Compound  Space group  System  Functional  Remark  Result  measured
HfZr$_5$Ga$_3$O$_3$  Cm, No. 8  -  DFT-r2SCAN  -  volumetric mass density 7.814 g cm⁻³; average nearest-neighbor distance 2.442 angstrom; lattice parameter a 5.451 angstrom; cell parameter along the b axis 9.447 angstrom; c lattice constant 7.580 angstrom; interaxial angle β in the conventional cell 103.8 degrees  -
TiIrCoAl  F-43m  at 4 GPa  DFT-HSE06  -  atomic volume 13.3 A^3/atom  -
Sr$_3$InO  Pm$\bar{3}$m, No. 221  constrained to the Ba$_3$InO lattice  DFT-PBEsol  without LO-TO splitting  highest phonon wavenumber at q = 0 (without LO–TO splitting) 181 1/cm  -
cadmium germanium phosphide chalcopyrite  -  -  PET-OMAD-S (machine-learned potential)  -  atomic volume 22.1 A^3/atom  volume = 22.15 Å³/atom (diffraction)
CuNiCrS$_4$  I222, No. 23  -  DFT-HSE06  -  calculated bandgap energy 0.00 eV  -
CdHgS$_2$  I$\bar{4}$2d, No. 122  -  PET-OMAD-S (machine-learned potential)  -  c$_{44}$ 23.84 GPa; Hill-averaged Poisson ratio 0.379; longitudinal sound speed in the polycrystalline material 3.579 km/s; aggregate shear-wave velocity V$_S$ 1.580 km/s; Debye temperature from elastic constants 181.6 K  -
CuGaW2O6  R3  -  HSEsol+SOC  -  calculated bandgap energy 0.00 eV  -
iron tetranitride  P$\bar{1}$, No. 2  -  DFT-HSE06  -  total magnetic moment per atom 0.00 Bohr magnetons per atom  -
TiCdGa$_2$  P4/mmm, No. 123  -  PET-OMat-S (machine-learned potential)  -  lowest optical-branch frequency at the BZ center (negative for an imaginary mode) 102.3 1/cm  -
ZrNiAl-type YPdAl  -  -  TM  doubtful: the average over energy may be far from the value at the Fermi level itself, and can even change the other way  near-Fermi-level density of states (DOS, window half-width ≈ 0.2 eV) 0.676 states/eV per atom  -
Ga4NAs2Sb  I-4  -  SevenNet-l3i5+D3(BJ) (machine-learned potential)  -  shear modulus (VRH average) 21.51 GPa; modulus of elasticity (Hill average) 58.27 GPa; c$_{11}$ 82.97 GPa; c$_{12}$ 56.66 GPa; c$_{13}$ 58.36 GPa; c$_{33}$ 87.64 GPa  -
La4Hg3Zn  P4/mmm  at 8 GPa  r²SCAN+SOC  -  atomic volume 25.4 A^3/atom  -